DFT results

When OsAl2 (I4/mmm) is calculated with DFT-r2SCAN, the density is 9.79 g/cm³ and the cohesive energy is 5.73 eV/atom.
We ran r2SCAN+rVV10 on CaLa3C (R-3m) and found that its density is 4.91 g/cm³ and its cohesive energy is 4.63 eV/atom.
When Ni2AlSi (Fm-3m) is calculated with DFT-PBE, the formation energy is -0.53 eV/atom.
When BiCuP2Se6 (P-31c) is measured, the volume is 24.57 Å³/atom (293 K, diffraction). When BiCuP2Se6 (P-31c) is calculated with r2SCAN+D4, the volume is 24.8 Å³/atom.
When LaBi2O4I (P4mm) is calculated with G₀W₀@r2SCAN (with r2SCAN's spin-orbit coupling added), the calculated least direct gap by G0W0 with spin-orbit coupling is 2.99 eV and the calculated excess of the least direct gap over the band gap by G0W0 with spin-orbit coupling is 0.81 eV.
Experiment gives Ge3N4 (phase not stated) a density of 5.2 g/cm³. When trigermanium tetranitride (Cmmm) is calculated with DFT-r2SCAN, the density is 6.30 g/cm³, the energy above competing phases is 229 meV/atom and the cohesive energy is 4.33 eV/atom.
We ran DFT-r2SCAN on LuRu (Pm-3m) and found that its shear modulus is 57 GPa and its Young's modulus is 149 GPa.
When CuCoSc2O6 (R3) is calculated with r2SCAN+rVV10, the volume is 10.1 Å³/atom.
We ran DFT-r2SCAN on Fe3B2 (P4/mbm) and found that its density is 7.11 g/cm³, its energy above competing phases is -2 meV/atom, its cohesive energy is 5.53 eV/atom and its states at Fermi level is 0.43 per eV per atom.
When Gd4BiO4Br (P42/mmc) is calculated with r2SCAN+rVV10, the largest atomic moment is 6.84 μB, the magnetisation is 0.00 T, the size of the spin polarisation at Fermi level is 0.0 % and the lead of parallel spins over the best other order is -5.9 meV per magnetic atom.
When Ca2Y2BeN4 (C2/m) is calculated with DFT-r2SCAN, the density is 4.05 g/cm³, the energy above competing phases is 48 meV/atom and the cohesive energy is 5.39 eV/atom.
We ran PBEsol+DMFT at 600 K with a fixed double counting, paramagnetic on CaFeAs2 (P21/m) (double counting: fixed, kelvin: 600) and found that its paramagnet's gap by DMFT is 0.0 eV, its mass enhancement by DMFT is 2.6, its electronic heat capacity coefficient γ by DMFT, per formula unit is 14.4 mJ/(mol K²), its lasting local moment by DMFT is 1.3 μB and its instantaneous local moment by DMFT is 2.18 μB.
When Eu2NiBeSi2 (P-6m2) is calculated with DFT-r2SCAN, the largest atomic moment is 6.73 μB, the magnetisation is 0.00 T, the size of the spin polarisation at Fermi level is 0.0 % and the lead of parallel spins over the best other order is -19 meV per magnetic atom.
We ran DFT-r2SCAN on Ta4Al3 (P6/mmm) and found that its shear modulus is 97 GPa and its Young's modulus is 248 GPa.
When MnVSe2 (Fd-3m) is calculated with DFT-r2SCAN, the volume is 19.4 Å³/atom.
We ran DFT-HSE06 on CaTcO3 (Pnma) and found that its calculated least direct gap is 2.63 eV.
We ran DFT-PBE on Cu3Be2B2S7 (C2) (no spin) and found that its volume is 14.8 Å³/atom.
When YbSnO3 (R-3) is calculated with DFT-r2SCAN, the net magnetic moment is 0.00 μB/atom.
When Ag2MnTe3 (Imm2) is calculated with DFT-r2SCAN, the density is 5.88 g/cm³, the energy above competing phases is 97 meV/atom, the cohesive energy is 2.78 eV/atom and the states at Fermi level is 0.55 per eV per atom.
We ran DFT-PBEsol on LaEuO2I2 (P4mm) and found that its energy to lift an f electron into the empty bands, in the Hubbard-I limit is 8.4 eV.
When BaMgPoTe (I212121) is calculated with HSEsol, the formation energy is -1.30 eV/atom.
When LaPdAs (P63/mmc) is calculated with r2SCAN+rVV10, the net magnetic moment is 0.00 μB/atom.
When Ag3Fe(AsO4)2 (C2/m) is calculated with r2SCAN+U, the net magnetic moment is 0.00 μB/atom.
When SrCaSn (Pnma) is calculated with DFT-HSE06, the calculated least direct gap is 0.67 eV.
When Y2HfWO8 (C2) is calculated with DFT-r2SCAN, the volume is 12.4 Å³/atom.
When PbBiSe2Br (C2/m) is calculated with r2SCAN+rVV10, the net magnetic moment is 0.00 μB/atom.
We ran r2SCAN+U on MnOs2O6 (P312) and found that its volume is 10.5 Å³/atom.
In the lab, BaFeO3 (perovskite type) shows a density of 6.303 g/cm³ (X-ray cell volume). We ran DFT-r2SCAN on BaFeO3 (P63mc) and found that its density is 6.19 g/cm³ and its cohesive energy is 5.28 eV/atom.
In the lab, Cr2O3 (R-3c) shows a bulk modulus of 231 GPa (eskolaite, isothermal, high-pressure XRD). We ran DFT-PBE on Cr2O3 (R-3c) and found that its bulk modulus is 207 GPa.
We ran DFT-HSE06 on TlInO2Cl2 (P2/c) and found that its calculated band gap is 2.68 eV.
We ran DFT-r2SCAN on lead(II) zirconate (R3c) and found that its shear modulus is 55 GPa and its Young's modulus is 135 GPa.
When RbLiHfF6 (F-43m) is calculated with DFT-r2SCAN, the electronic permittivity by r2SCAN is 2.07.